Calculations on DyB2C [P42/mbc] with r2SCAN meta-GGA yield a bulk modulus B of 189 GPa.
Calculations on TaW3 [Immm] with r2SCAN meta-GGA yield a bulk modulus B of 290 GPa.
Calculations on monoclinic Ge2Si2O7 [C2/c] with r2SCAN meta-GGA yield a bulk modulus B of 27 GPa.
Calculations on hexagonal intermetallic Zr6CuSn2 [P-62m] with r²SCAN+rVV10 yield a bulk modulus B of 116 GPa.
With r2SCAN meta-GGA, we obtain for cubic intermetallic Ti3In [Pm-3m] a bulk modulus B of 102 GPa.
With r²SCAN+rVV10, we obtain for Mg4HgAl2Te8 [I-4m2] a bulk modulus B of 35 GPa.
Calculations on orthorhombic cadmium indium tin oxide (Cd2In3Sn3O12) [I212121] with r2SCAN meta-GGA yield a bulk modulus B of 158 GPa.
With r2SCAN meta-GGA, we obtain for orthorhombic DyScRu4Si2C2 [Amm2] a bulk modulus B of 199 GPa.
Calculations on tetragonal vanadium boride (V2B) [I4/mcm] with r2SCAN meta-GGA yield a bulk modulus B of 255 GPa.
With DFT (PBEsol), we obtain for tetragonal Be2GeO4 [I-42d] a bulk modulus B of 176 GPa.
With r²SCAN+rVV10, we obtain for Sc2Ti5B8C3 [P-3m1] a bulk modulus B of 238 GPa.
With r2SCAN meta-GGA, we obtain for orthorhombic niobium beryllium carbide (Nb3BeC) [Cmcm] a bulk modulus B of 208 GPa.
Calculations on rhombohedral calcium cadmium hafnium oxide (Ca3CdHf4O12) [R3] with r2SCAN meta-GGA yield a bulk modulus B of 145 GPa.
With r2SCAN meta-GGA, we obtain for hexagonal TaV8Zn3Ga2C4 [P-6m2] a bulk modulus B of 173 GPa.
Calculations on YTa2N4 [Cmcm] with r2SCAN meta-GGA yield a bulk modulus B of 268 GPa.
With r2SCAN meta-GGA, we obtain for rhombohedral zirconium niobium aluminum carbide (ZrNb4Al2C3) [R-3m] a bulk modulus B of 190 GPa.
With r²SCAN+rVV10, we obtain for monoclinic thallium gallium oxide (Tl3Ga5O12) [Cm] a bulk modulus B of 141 GPa.
Calculations on ZrTa3Re4 [P4/mmm] with r2SCAN meta-GGA yield a bulk modulus B of 268 GPa.
Calculations on tetragonal intermetallic Fe11Co7Al2 [P-4m2] with r2SCAN meta-GGA yield a bulk modulus B of 195 GPa.
Calculations on orthorhombic intermetallic Pt4InSn [Pmc21] with r2SCAN meta-GGA yield a bulk modulus B of 174 GPa.
With r2SCAN meta-GGA, we obtain for tetragonal intermetallic Ta2W2Re [I4/mmm] a bulk modulus B of 288 GPa.
Calculations on infinite-layer SrCuO2 [P4/mmm] with r2SCAN meta-GGA yield a bulk modulus B of 124 GPa.
With r2SCAN meta-GGA, we obtain for mullite-type Bi2Ga4O9 a bulk modulus B of 104 GPa. Measurements on it find a bulk modulus of 102 GPa (synchrotron powder XRD in diamond anvil cell).
With r2SCAN meta-GGA, we obtain for cubic intermetallic V2MnFe [Fm-3m] (nonmagnetic calculation) a bulk modulus B of 260 GPa.
Calculations on tetragonal intermetallic Hf4Os3Zn [P4/mmm] with r2SCAN meta-GGA yield a bulk modulus B of 198 GPa.
With r²SCAN+rVV10, we obtain for tetragonal SrCdPF [P4/nmm] a bulk modulus B of 60 GPa.
Calculations on Ta2FeCoSb2 [P-4m2] with r2SCAN meta-GGA yield a bulk modulus B of 180 GPa.
With DFT (PBEsol), we obtain for tetragonal intermetallic Li2TaIr4Al [P4/mmm] a bulk modulus B of 222 GPa.
With r2SCAN meta-GGA, we obtain for PdInSn [Fmmm] a bulk modulus B of 94 GPa.
Calculations on D022 vanadium trialuminide with r2SCAN meta-GGA yield a bulk modulus B of 132 GPa.
With r2SCAN meta-GGA, we obtain for Pd4InSn [Pmc21] a bulk modulus B of 145 GPa.
Calculations on chalcopyrite CaGeN2 with r2SCAN meta-GGA yield a bulk modulus B of 126 GPa.